DFT results

DFT (PBEsol) run on BaCu2O2 (I41/amd) finished: volume = 16.3 Å³/atom [observed: volume 16.48 Å³/atom (diffraction)]
DFT (PBE) run on ZnAlInSe4 (I-4) finished: volume = 26.5 Å³/atom
r2SCAN meta-GGA run on NbCo2Al (P4/mmm) finished: volume = 12.6 Å³/atom
r2SCAN meta-GGA run on monoclinic ordered Sn0.25Si0.25Ge0.5 (#8) finished: volume = 24.7 Å³/atom
DFT (PBEsol) run on hexagonal Cr3Te2Se (#187) finished: volume = 20.9 Å³/atom
DFT (PBEsol) run on monoclinic VPd3Ni2Si2Ge (#6) finished: volume = 13.3 Å³/atom
PET-OMAD-S+D3(BJ) (machine-learned potential) run on rhombohedral indium aluminum nitride (InAl2N3) (#146) finished: volume = 11.8 Å³/atom
PET-OMAD-S (machine-learned potential) run on rhombohedral dimolybdenum nitride (#166) finished: volume = 11.6 Å³/atom [observed: Mo2N (I41/amd): volume 11.76 Å³/atom (diffraction)]
DFT (PBEsol) run on rhombohedral NaAg3Sb4Se7S (#160) finished: volume = 23.0 Å³/atom
DFT (PBEsol) run on C49 TiSi2 (Cmcm) finished: volume = 13.9 Å³/atom [observed: TiSi2 (Fddd): volume 14.14 Å³/atom (diffraction)]
DFT (PBEsol) run on trigonal hafnium zirconium sulfide (HfZr2S6) (#164) finished: volume = 18.4 Å³/atom
MACE-MPA-0 (machine-learned potential) run on orthorhombic Nb2W3 intermetallic (#69) finished: volume = 16.8 Å³/atom
MACE-MPA-0 (machine-learned potential) run on hexagonal NdMn6Si5Ge (#183) finished: volume = 13.8 Å³/atom
PET-MAD-S 1.6+D3(BJ) (machine-learned potential) run on monoclinic ordered InTe0.5Se0.25S0.25 (#6) finished: volume = 31.2 Å³/atom
PET-OMAD-S (machine-learned potential) run on monoclinic ordered Ge0.5Sn2.5N4 (#6) finished: volume = 15.5 Å³/atom
DFT-LDA run on monoclinic ordered TiSi0.5Ge0.5 (#12) finished: volume = 14.5 Å³/atom
rev-vdW-DF2 run on hexagonal molybdenum ditelluride finished: volume = 25.6 Å³/atom [observed: volume 24.96 Å³/atom (diffraction)]
DFT (PBEsol) run on cubic magnesium stannide finished: volume = 25.5 Å³/atom [observed: volume 25.73 Å³/atom (diffraction)]
DFT (PBEsol) run on rhombohedral cobalt nickel zirconium oxide (CoNiZr2O6) (#146) finished: volume = 11.2 Å³/atom
DFT (PBE) run on monoclinic Ni7PtGeSi3 (#6) finished: volume = 11.9 Å³/atom
SevenNet-l3i5 (machine-learned potential) run on eta-AuSn4 (Ccce) finished: volume = 26.3 Å³/atom [observed: AuSn4 (Aea2): volume 24.84 Å³/atom (diffraction)]
SevenNet-l3i5 (machine-learned potential) run on monoclinic tantalum vanadium phosphide (TaV3P4) (#8) finished: volume = 14.3 Å³/atom
PET-OMat-S+D3(BJ) (machine-learned potential) run on triclinic aluminum indium gallium arsenide (AlInGaAs3) (#1) finished: volume = 24.6 Å³/atom
vdW-DF2 run on rhombohedral chromium(III) bromide (#148) finished: volume = 28.9 Å³/atom [observed: volume 25.74 Å³/atom (diffraction)]
r2SCAN+D4 run on cubic ordered Al0.25In0.75N (#215) finished: volume = 14.0 Å³/atom
DFT (PBEsol) run on YScInN3 (Imm2) finished: volume = 12.8 Å³/atom
PET-OMat-S (machine-learned potential) run on rhombohedral GaBSb2 (#160) finished: volume = 23.9 Å³/atom
PET-OMat-S (machine-learned potential) run on orthorhombic ordered Hf0.5Zr0.5N (#59) finished: volume = 11.9 Å³/atom
DFT (PBEsol) run on α-hafnium finished: volume = 21.5 Å³/atom [observed: volume 22.38 Å³/atom (diffraction)]
r2SCAN+rVV10 run on monoclinic gallium sesquisulfide (#9) finished: volume = 21.4 Å³/atom [observed: volume 21.34 Å³/atom (294 K, diffraction)]
DFT (PBEsol) run on ZrTiNb (P-6m2) finished: volume = 18.6 Å³/atom
MACE-MPA-0 (machine-learned potential) run on NbMo (P2/m) finished: volume = 16.9 Å³/atom